Ga2InAsSb2 (P3m1, no. 156), (0001) plane strained biaxially by -3.6% | SevenNet-0 (machine-learned potential) | atomic volume: 28.7 A^3/atom
Ir2Ti (Cmmm, no. 65) | HSE | atomic volume: 14.3 A^3/atom
SnIn (P4/mmm, no. 123), -2% [100] uniaxial strain | LDA (remark: doubtful: the k-mesh, or the interpolation on it, may be too coarse) | atomic volume: 25.3 A^3/atom
GaAlIn2B2P6 (P1, no. 1) | HSE | atomic volume: 18.5 A^3/atom
YBaF5 (P4/mmm, no. 123), (001) plane strained biaxially by -1.5% | r²SCAN | atomic volume: 13.9 A^3/atom
Au2ReTi3 (P4/mmm, no. 123) | LDA (remark: doubtful) | atomic volume: 15.6 A^3/atom
kusachiite (copper bismuth oxide) | SevenNet-0 (machine-learned potential) (remark: not the ground state) | atomic volume: 15.5 A^3/atom; vs measured: volume = 14.96 Å³/atom (30 K, diffraction)
CuNiTiSi2 (I-4m2, no. 119) | BLYP | atomic volume: 14.0 A^3/atom
Au2SrBa4S8 (I4/mmm, no. 139) | GGA-PBEsol | atomic volume: 26.0 A^3/atom
AlAuTi (I4mm, no. 107) | GGA-PBEsol | atomic volume: 15.9 A^3/atom
PSF3 (Pmn21) | r2SCAN+D4 | atomic volume: 18.4 A^3/atom
CoV3Ta2 (R-3m, no. 166) | PET-OMat-S (machine-learned potential) | atomic volume: 14.5 A^3/atom